DFT results

As measured, Li2SrNb2O7 (Cmcm) has a = 18.007, b = 5.598, c = 5.592 Å (diffraction, on the paper's own axes). PBE gives Li2SrNb2O7 (Cmcm) (+0.75% biaxial strain in the (001) plane) a lattice parameter a of 18.37 angstrom, a cell length b of 5.676 angstrom, a unit-cell edge length c of 5.595 angstrom, a density ρ of 4.545 g cm⁻³, an average nearest-neighbour interatomic distance of 2.022 angstrom and a shortest O nearest-neighbour distance of 1.872 angstrom. PBEsol gives Cd₃Zn₃STe₅ (Cm) (-0.5% isotropic strain within the (001) plane) a lattice parameter a of 22.52 angstrom, a cell length b of 4.300 angstrom, a unit-cell edge length c of 7.198 angstrom, a density ρ of 5.733 g cm⁻³, an average nearest-neighbour interatomic distance of 2.586 angstrom and a shortest S nearest-neighbour distance of 2.442 angstrom. Experiment gives AlNbO4 (C2/m) a = 12.156, b = 3.735, c = 6.489 Å (X-ray powder diffraction, on the paper's own axes). PBEsol predicts that monoclinic aluminum niobate (C2/m) has a lattice parameter a of 12.16 angstrom, a cell length b of 3.769 angstrom, a unit-cell edge length c of 6.474 angstrom, a density ρ of 4.322 g cm⁻³, an average nearest-neighbour interatomic distance of 1.863 angstrom and a cell angle beta (conventional cell) of 107.8 deg. PBE predicts that In₃GaO₆ (R3) (+3% isotropic strain within the (0001) plane) has a lattice parameter a of 5.618 angstrom, a unit-cell edge length c of 14.07 angstrom, a density ρ of 6.606 g cm⁻³, an average nearest-neighbour interatomic distance of 2.109 angstrom, a shortest In nearest-neighbour distance of 2.165 angstrom and a longest In bond length in the first coordination shell of 2.340 angstrom. Measurements on Li2TiF6 (P42/mnm) find a = 4.63, c = 8.935 Å (diffraction). PBE gives trirutile lithium hexafluorotitanate a lattice parameter a of 4.719 angstrom, a unit-cell edge length c of 9.059 angstrom, a density ρ of 2.894 g cm⁻³, an average nearest-neighbour interatomic distance of 1.926 angstrom, a shortest Li nearest-neighbour distance of 2.048 angstrom and a longest Li bond length in the first coordination shell of 2.120 angstrom. PBE+U gives K6TiCrO7 (Pc) a lattice parameter a of 6.635 angstrom, a cell length b of 9.297 angstrom, a unit-cell edge length c of 11.42 angstrom and a cell angle beta (conventional cell) of 123.5 deg. As measured, Si2N2O (Cmc21) has a = 8.871, b = 5.491, c = 4.85 Å (diffraction, on the paper's own axes). As measured, unstrained Si2N2O (orthorhombic, Cmc21) has a density of 2.81 g/cm³ (theoretical (full) density). PBEsol predicts that disilicon dinitride oxide (Cmc2₁) (-3.6% isotropic strain within the (010) plane) has a lattice parameter a of 8.609 angstrom, a cell length b of 5.599 angstrom, a unit-cell edge length c of 4.692 angstrom, a density ρ of 2.942 g cm⁻³, an average nearest-neighbour interatomic distance of 1.655 angstrom and a shortest O nearest-neighbour distance of 1.622 angstrom. PBEsol gives Hf₄CrN₅ (I4/m) (-2% isotropic strain within the (001) plane) a lattice parameter a of 6.846 angstrom, a unit-cell edge length c of 4.492 angstrom, a density ρ of 13.19 g cm⁻³, an average nearest-neighbour interatomic distance of 2.137 angstrom, a shortest Hf nearest-neighbour distance of 2.133 angstrom and a longest Hf bond length in the first coordination shell of 2.247 angstrom.